Simulation summary

AsB<sub>4</sub>PSb<sub>2</sub> (space group No. 25), at 6 gigapascals / DFT-PBEsol (remark: doubtful: the gap is so narrow that the bands may be crossed or inverted) / calculated band gap: 0.06 eV
Na<sub>2</sub>S<sub>4</sub>SbY (space group No. 10) / DD-r2SCANH / calculated band gap: 2.45 eV
KNbO<sub>2</sub> (space group No. 160) / DFT-PBEsol / calculated band gap: 1.38 eV
La<sub>4</sub>O<sub>4</sub>Se<sub>3</sub> (space group No. 38) / DFT-HSE06 / calculated band gap: 2.06 eV; vs experiment: optical gap = 1.9 eV (roughly, at an unstated temperature, by diffuse reflectance)
Mg6GeO8 (space group Fm-3m), at 3 GPa / evGW0@r2SCAN / calculated band gap: 7.61 eV
BaMn<sub>2</sub>Sb<sub>2</sub> (space group No. 139), ε_[100] = +3%, uniaxial / MS-B86bl (remark: not the ground state) / calculated band gap: 0.00 eV; vs experiment: unstrained BaMn2Sb2 (tetragonal ThCr2Si2-type, I4/mmm): band gap = 0.41 eV (four-probe electrical resistivity)
CdSeTe<sub>2</sub>Zn<sub>2</sub> (space group No. 3), ε_[010] = -1.2%, uniaxial / DD-PBE0 / calculated band gap: 0.67 eV
AlBrFI (space group No. 160), same cell size and shape as ScFBrI / DD-PBE0 / calculated band gap: 2.66 eV
Al<sub>2</sub>AsCuSe<sub>2</sub> (space group No. 119) / DD-r2SCANH / calculated band gap: 2.04 eV
AgAuS<sub>4</sub>Y<sub>2</sub> (space group No. 6) / DFT-HSE06 / calculated band gap: 2.31 eV
Ga4AlP2Bi3 (space group R3m) / DFT-HSE06 / calculated band gap: 0.00 eV
SiC (space group P42/mnm) / SCAN / calculated band gap: 2.40 eV; vs experiment: SiC (6H, P63mc): band gap = 2.86 eV (298 K, indirect)